Computed values

formula	symmetry	theory	V/N [A^3/atom]	expt.
ZrO2	P3121	MACE-MPA-0 (machine-learned potential)	25.8	ZrO2 (P21/c): volume 11.74 Å³/atom (diffraction)